Calculated properties

According to DFT (PBEsol), TiNb2TaC4 [P2/m] (+2.4% uniaxial strain along [010]) has an average DOS within approximately ±0.2 eV of the Fermi level of 0.350 states/eV per atom, an elastic strain energy of 9.450 meV per atom and a uniaxial stress (tension positive) of 11.37 GPa.

According to MACE-MPA-0 (machine-learned potential), Mg6S5Te [P3m1] has a min. optical phonon freq. at Γ (imag. as negative) of 30.95 1/cm.

At the DFT (PBEsol) level, an ultrathin sheet of PbSb2Te4 shows a length of lattice vector a of 4.318 Å, an average nearest-neighbour interatomic distance of 3.063 Å and a thickness between the outermost atoms of 11.13 Å.

According to DFT (PBE), Ta3WVC5 [R3m] has an average DOS within approximately ±0.2 eV of the Fermi level of 0.421 states/eV per atom.

According to DFT (PBEsol), MnNiP [P-62m] (-1.6% (11-20) biaxial strain) has a net spin moment of 0.73 μB per atom.

According to DFT (PBEsol), Li4AgAlSn2 [C2/m] has a formation energy of -0.27 eV/atom.

According to r2SCAN meta-GGA, Ca2ZnGe3H2 [Pm] (+1.6% (100) biaxial strain) has a calculated band gap Eg of 0.00 eV.

At the DFT (PBE) level, MgZnO2 [P-4m2] shows a formation energy of -2.06 eV/atom.

At the Stillinger-Weber (force field) level, Zn6SeTe5 [P3m1] shows a C44 of 21.96 GPa, an isotropic Poisson ratio (VRH) of 0.325, an aggregate compressional wave velocity VP of 4.007 km s⁻¹, a vt (polycrystal) of 2.041 km s⁻¹ and a Debye temperature from elastic constants of 225.9 K.

According to DFT (PBEsol), TiWSi4 [Amm2] has an average DOS within approximately ±0.2 eV of the Fermi level of 0.541 states/eV per atom.

According to PBEsol+SOC, gray antimony (Sb) (uniaxial [11-20] strain of -0.5%) (remark: doubtful) has an average DOS within approximately ±0.2 eV of the Fermi level of 0.086 states/eV per atom.

At the DFT (PBE) level, Cr3BC2 [P63mc] shows a length of lattice vector a of 3.378 Å and a unit-cell parameter c of 11.55 Å.

At the DFT-LDA level, MnFe2Pt4Ni5 [Pmm2] (+1% (100) biaxial strain) shows a length of lattice vector a of 3.577 Å, a b of 3.676 Å, a unit-cell parameter c of 11.09 Å, a ρ of 14.12 g/cm³, an average nearest-neighbour interatomic distance of 2.537 Å and a shortest Fe nearest-neighbour distance of 2.500 Å.

According to GFN1-xTB (tight binding), c-boron phosphide has a volume per atom of 12.0 Å³ per atom. When it is measured, the volume is 11.77 Å³/atom (diffraction).

At the DFT (PBEsol) level, TiTa2Nb2N5 [C2/m] shows a length of lattice vector a of 9.765 Å, a b of 4.317 Å, a unit-cell parameter c of 6.873 Å, a ρ of 10.73 g/cm³, an average nearest-neighbour interatomic distance of 2.126 Å and a β angle of the conventional unit cell of 134.7 deg.

According to DFT (PBE), rock-salt AgCl [Fm-3m] (+0.8% biaxial strain in the (111) plane) has an elastic strain energy of 0.223 meV per atom and an average in-plane stress (σxx + σyy)/2 (tensile > 0) of 0.247 GPa.

At the DFT (PBEsol) level, tetragonal lanthanum oxyfluoride shows a calculated smallest direct gap of 4.620 eV.

At the PBE+U level, WSO6 [P4mm] shows a volume per atom of 12.9 Å³ per atom.

At the DFT (PBE) level, Zn4S3Se [P3m1] shows a volume per atom of 21.0 Å³ per atom.

According to DFT (PBE), LaSnPd2 [P4/mmm] has a formation energy of -0.66 eV/atom.

According to vdW-DF-cx, cubic Laves phase NaAu2 has a formation energy of -0.27 eV/atom.

According to r2SCAN meta-GGA, TaCu5 [P6322] has a formation energy of 0.18 eV/atom.

At the DFT (PBE) level, Fe5B2Ge [I4/mcm] shows a highest spin magnetic moment among all atomic sites of 2.210 μB.

According to r2SCAN meta-GGA, Ti3AlGe [Pm-3m] has a formation energy of 0.23 eV/atom.